With GGA-PBEsol, we obtain for V6InSb (Pm-3, No. 200) (remark: without LO-TO splitting) a highest phonon wavenumber at q = 0 (without LO–TO splitting) of 265 cm^-1. Calculations on CuPd2In (Fm-3m) with optB88-vdW (remark: without LO-TO splitting) yield a highest phonon wavenumber at q = 0 (without LO–TO splitting) of 183 cm^-1. With HSE12s, we obtain for Zn2Si (Fm-3m) (remark: without LO-TO splitting) a highest phonon wavenumber at q = 0 (without LO–TO splitting) of 230 cm^-1. With MACE-MPA-0 (machine-learned potential), we obtain for Ga2SbS4 (I4/m, No. 87) ((001) in-plane biaxial strain of +1.6%) (remark: without LO-TO splitting) a highest phonon wavenumber at q = 0 (without LO–TO splitting) of 367 cm^-1. Calculations on zinc-blende CdS (shear strain of +6.75% between the [001] and [110] directions) with r²SCAN (remark: without LO-TO splitting) yield a highest phonon wavenumber at q = 0 (without LO–TO splitting) of 228 cm^-1. In the lab, CdS (F-43m) shows a highest zone-centre phonon of 246 cm⁻¹ (film, 4.1 nm, 100 K, in situ resonant Raman). Calculations on Cu2InGaSe2Te2 (C2) (-3% biaxial strain in the (001) plane) with GGA-PBEsol (remark: without LO-TO splitting) yield a highest phonon wavenumber at q = 0 (without LO–TO splitting) of 231 cm^-1. Calculations on KMoCl6 (R-3, No. 148) with r²SCAN (remark: without LO-TO splitting) yield a highest phonon wavenumber at q = 0 (without LO–TO splitting) of 361 cm^-1. Calculations on NOClF4 (I4cm) (at 3 GPa) with vdW-DF-cx (remark: without LO-TO splitting) yield a highest phonon wavenumber at q = 0 (without LO–TO splitting) of 2044 cm^-1. With GGA-PBEsol, we obtain for Mg3ZrPt4 (Im-3m, No. 229) (remark: without LO-TO splitting) a highest phonon wavenumber at q = 0 (without LO–TO splitting) of 298 cm^-1. Calculations on CaAu2Si (R-3m) with PET-MAD-S 1.6 (machine-learned potential) (remark: without LO-TO splitting) yield a highest phonon wavenumber at q = 0 (without LO–TO splitting) of 247 cm^-1. With HSE, we obtain for LiCu3TiTe4 (P-43m, No. 215) ((111) in-plane biaxial strain of +1.5%) (remark: without LO-TO splitting) a highest phonon wavenumber at q = 0 (without LO–TO splitting) of 296 cm^-1. With HSE, we obtain for PtAu3 (P4/mmm, No. 123) (in the unit cell of NiAu3) (remark: without LO-TO splitting) a highest phonon wavenumber at q = 0 (without LO–TO splitting) of 194 cm^-1. Calculations on wurtzite InP (P63mc) (-2.4% biaxial strain in the (11-20) plane, other dimensions held) with GGA-PBEsol (remark: without LO-TO splitting) yield a highest phonon wavenumber at q = 0 (without LO–TO splitting) of 351 cm^-1. As measured, unstrained InP (zinc blende, F-43m) has a highest zone-centre phonon of 305 cm⁻¹ (single crystal, 300 K, Raman scattering). Calculations on Ti4IrCu3 (P4mm, No. 99) with MACE-MPA-0 (machine-learned potential) (remark: without LO-TO splitting) yield a highest phonon wavenumber at q = 0 (without LO–TO splitting) of 275 cm^-1. With Tersoff (force field), we obtain for Ge3Si2 (R-3m) (+4.5% biaxial strain in the (0001) plane, other dimensions held) (remark: without LO-TO splitting) a highest phonon wavenumber at q = 0 (without LO–TO splitting) of 428 cm^-1. With MACE-MPA-0 (machine-learned potential), we obtain for Mg3Ag2In (P4/mmm, No. 123) (remark: without LO-TO splitting) a highest phonon wavenumber at q = 0 (without LO–TO splitting) of 220 cm^-1. Calculations on ordered Hf1.5Zr0.5Sn (P-4m2, No. 115) ((001) in-plane biaxial strain of -1.5%) with HSE (remark: without LO-TO splitting) yield a highest phonon wavenumber at q = 0 (without LO–TO splitting) of 245 cm^-1. Calculations on ScAgGa (P-6m2, No. 187) (+1.5% axial strain along [1-100] at fixed cross-section) with HSE (remark: without LO-TO splitting) yield a highest phonon wavenumber at q = 0 (without LO–TO splitting) of 206 cm^-1. With r²SCAN, we obtain for BiGeTe2 (R-3m, No. 166) (remark: without LO-TO splitting) a highest phonon wavenumber at q = 0 (without LO–TO splitting) of 142 cm^-1. With HSE, we obtain for La2O2Te (P-3m1, No. 164) (remark: without LO-TO splitting) a highest phonon wavenumber at q = 0 (without LO–TO splitting) of 391 cm^-1. Calculations on Pd2NiGa (P4/mmm) with r²SCAN (remark: without LO-TO splitting) yield a highest phonon wavenumber at q = 0 (without LO–TO splitting) of 232 cm^-1. Calculations on Mg2BeZnS4 (R3m) with PET-OMat-S (machine-learned potential) (remark: without LO-TO splitting) yield a highest phonon wavenumber at q = 0 (without LO–TO splitting) of 603 cm^-1. Calculations on TiGeO4 (I-4m2) (-3.6% biaxial strain in the (110) plane, other dimensions held) with HISS (remark: without LO-TO splitting) yield a highest phonon wavenumber at q = 0 (without LO–TO splitting) of 882 cm^-1. Calculations on LiTiRuP (F-43m, No. 216) with PET-OMat-S+D3(BJ) (machine-learned potential) (remark: without LO-TO splitting) yield a highest phonon wavenumber at q = 0 (without LO–TO splitting) of 471 cm^-1. Calculations on Sc4AsSb2Bi (P2/m, No. 10) ((001) in-plane biaxial strain of -2.4%) with GGA-PBEsol (remark: without LO-TO splitting) yield a highest phonon wavenumber at q = 0 (without LO–TO splitting) of 266 cm^-1. With r²SCAN, we obtain for ordered Sc0.5Al0.5N (P3m1, No. 156) (uniaxial strain ε = -1.5% along [11-20]) (remark: without LO-TO splitting) a highest phonon wavenumber at q = 0 (without LO–TO splitting) of 696 cm^-1. Calculations on ordered Ir2NiAl0.5In2.5 (I4/mmm, No. 139) with HSE (remark: without LO-TO splitting) yield a highest phonon wavenumber at q = 0 (without LO–TO splitting) of 279 cm^-1. With GGA-PBEsol, we obtain for RaCu2Cl6 (Immm, No. 71) (in the unit cell of RaAg2Cl6) (remark: without LO-TO splitting) a highest phonon wavenumber at q = 0 (without LO–TO splitting) of 354 cm^-1. With GGA-PBEsol, we obtain for ordered Ba0.5Sr0.5Zn (P4/mmm, No. 123) (remark: without LO-TO splitting) a highest phonon wavenumber at q = 0 (without LO–TO splitting) of 115 cm^-1. With r2SCAN+D4, we obtain for Na2Bi2O2SSe (P4mm, No. 99) (uniaxial strain ε = -1.5% along [001]) (remark: without LO-TO splitting) a highest phonon wavenumber at q = 0 (without LO–TO splitting) of 452 cm^-1. Calculations on HgZn5S4Te2 (R3) (+1.5% shear strain between [11-20] and [0001]) with Stillinger-Weber (force field) (remark: without LO-TO splitting) yield a highest phonon wavenumber at q = 0 (without LO–TO splitting) of 432 cm^-1. With MACE-MPA-0 (machine-learned potential), we obtain for NbNi3 (P63/mmc) (remark: without LO-TO splitting) a highest phonon wavenumber at q = 0 (without LO–TO splitting) of 252 cm^-1.